Calculated properties

With SevenNet-0 (machine-learned potential), we obtain for SnSiO₄ (space group I4₁md) a volume per atom of 10.3 Å3/atom.

With r2SCAN+D3(BJ), we obtain for a freestanding sheet of δ-GaSe (space group P6₃mc) (4 ML) an average nearest-neighbor distance of 2.444 angstrom, a vertical height h between the lowest and highest atoms of 28.88 angstrom and an average spacing between neighboring layers of 8.045 angstrom.

Calculations on the NiAl(101̄0) surface (space group R3̄m) (6.2 Å thick) with LDA (VWN) yield a density of states within about 0.2 eV of the Fermi energy of 0.603 states/eV per atom.

With DFT (PBE), we obtain for ZrTiO₄ (space group P2/c) a ρ of 4.277 g/cm3, an average nearest-neighbor distance of 1.964 angstrom, a lattice parameter a of 5.520 angstrom, a lattice parameter b of 5.536 angstrom, a c-axis lattice parameter of 5.834 angstrom and a conventional unit cell angle β of 117.8 degrees. Measurements on ZrTiO4 (orthorhombic, Pbcn) find a density of 5.15 g/cm³ (theoretical density from unit cell).

With DFT (PBE), we obtain for Se substituting for Br in Cs2IBr (space group P4/mmm) (1 in 8) a total magnetization of the cell of 1 μB and a maximum local spin moment of 0.979 μB.

Calculations on ZnCdAl₄O₈ (space group F4̄3m) with MACE-MPA-0+D3(BJ) (machine-learned potential) yield an E_form of -2.73 eV atom⁻¹.

Calculations on a thin film exposing the (100) face of Pt₂GeSi (thickness ≈ 8 Å, indexed as {110} in the underlying tetragonal cell, Ti substituted for the outermost Ge) with r2SCAN meta-GGA yield a density of states within about 0.2 eV of the Fermi energy of 0.466 states/eV per atom.

With DFT (PBE), we obtain for the RuAs₄(010) surface (space group P2₁/c) (7.6 Å thick) a WF of 4.70 eV.

Calculations on WMoGeSi₃ (space group Cm) with PW91 (remark: doubtful: it includes the strain energy of another functional's geometry) yield an E_form of -0.25 eV atom⁻¹.

With DFT (PBEsol), we obtain for the ThS(110) surface (space group Fm3̄m) (6.0 Å thick) (remark: doubtful) a density of states within about 0.2 eV of the Fermi energy of 1.042 states/eV per atom.

Calculations on TiWTa2Ge4Si4 (space group C222) with r2SCAN+rVV10 (remark: doubtful: it includes the strain energy of another functional's geometry) yield an E_form of -0.24 eV atom⁻¹.

With r2SCAN meta-GGA, we obtain for neutral antisite sulfur on the niobium sublattice in NbMoS₄ (space group P6̄m2) ((0001) biaxial strain ε = +3%, 24-atom cell, relative to the pure elements) (remark: doubtful: it includes the strain energy of another functional's geometry) an energy of formation of 5.12 eV.

With DFT (PBEsol), we obtain for GeSi₅C₅Sn (space group P3m1) a lattice parameter a of 3.219 angstrom and a c-axis lattice parameter of 16.75 angstrom.

Calculations on a freestanding sheet of HfZrSe₃Te (space group Pm) (1 ML) with PBE+D3(BJ) yield a WF of 4.90 eV.

Calculations on vacancy-ordered double perovskite Cs₂TeCl₆ with DFT (PBE) yield a lattice parameter a of 10.77 angstrom, a ρ of 3.227 g/cm3, an average nearest-neighbor distance of 2.842 angstrom and a shortest nearest-neighbor distance of 2.566 angstrom. Experimentally, it has a = 10.47 Å (K2PtCl6 type (J1_1)) and a density of 3.49 g/cm³ (K2PtCl6 type, 298 K, pycnometry in toluene).

With revPBE, we obtain for the InBPAs(112̄0) surface (space group P3m1) (5.6 Å thick) (remark: doubtful: it includes the strain energy of another functional's geometry) a surface formation energy of 0.20 J m-2.

Calculations on a substitutional oxygen impurity at the nitrogen site (next to 1 Hf and 3 Si) in HfGeSi₄N₈ (space group F4̄3m) (12.5% O doping) with DFT (PBEsol) yield a lattice parameter a of 8.117 angstrom, an average of the 4 shortest interatomic distances from the doping site of 2.021 angstrom and a ΔV_atom/V_atom of 1.684 %.

With MEAM (force field), we obtain for the Fe₄Co(0001) surface (space group R3̄m) (4.1 Å thick) a surface formation energy of 2.81 J m-2.

Calculations on a substitutional zirconium impurity at the scandium site in ScTaPd₆ (space group P4/mmm) (1 out of 4) with PET-OMAD-S (machine-learned potential) yield a substitution energy E_sub of 0.49 eV.

With DFT (PBEsol), we obtain for a freestanding sheet of InBr an EA of 2.72 eV.

With DFT (PBE), we obtain for Mg₃AsSb (space group Pmm2) a lattice parameter a of 4.418 angstrom, a lattice parameter b of 4.642 angstrom and a c-axis lattice parameter of 6.575 angstrom.

Calculations on a freestanding sheet of Sb₄SSeTe₄ (space group Pm) (2 ML) with PBE+D3(BJ) (remark: doubtful) yield an E_vac − E_VBM of 5.46 eV.

With r2SCAN meta-GGA, we obtain for the (001) surface of rock-salt HfN (space group Fm-3m) (4.5 Å film) a WF of 2.83 eV. As measured, HfN (Fm-3m) has a work function of 3.7 eV.

Calculations on a sheet of Mo2SSe3 (space group P2/m) (1 layer) with vdW-DF-cx (remark: doubtful) yield an EA of 3.83 eV.

Calculations on the PbCdTe₂(112̄0) surface (space group R3̄m) (11.2 Å thick) with RPBE yield an EA of 4.31 eV.

Calculations on a substitutional antimony impurity at the titanium site in TiMoS₂Se₂ (space group P3m1) (1 out of 4) with rev-vdW-DF2 yield a density of states within about 0.4 eV of the Fermi energy of 0.314 states/eV per atom.

Calculations on Hf₂ZrS₄Se₂ (space group C2/m) with PET-OMAD-S+D3(BJ) (machine-learned potential) yield a shear modulus (VRH average) of 31.56 GPa and an isotropic Young's modulus in the Voigt–Reuss–Hill (VRH) scheme of 76.68 GPa.

Calculations on the (110) surface of WGeSi (space group I4mm) (4.6 Å film) with DFT (PBE) yield a WF of 4.39 eV.

With DFT (PBE), we obtain for TiAl₄ (space group C2/m) a shortest nearest-neighbor distance of 2.658 angstrom.

Calculations on Hf₂ZrSn₃N₈ (space group C2/m) with DFT (PBEsol) yield a volume per atom of 13.2 Å3/atom.

Calculations on Ga3AlO6 (space group Cm) with DFT (PBE) yield a theoretical VBM–CBM gap of 2.72 eV. Experiment gives Al0.5Ga1.5O3 (alloy, monoclinic beta, C2/m) a band gap of 5.15 eV (film, XPS energy loss onset).

With RPBE, we obtain for a substitutional arsenic impurity at the selenium site in Pb₄S₃Se (space group I4/mmm) (1 out of 4) (remark: doubtful) a total magnetization of the cell of 0.000 μB and a maximum local spin moment of 0.000 μB.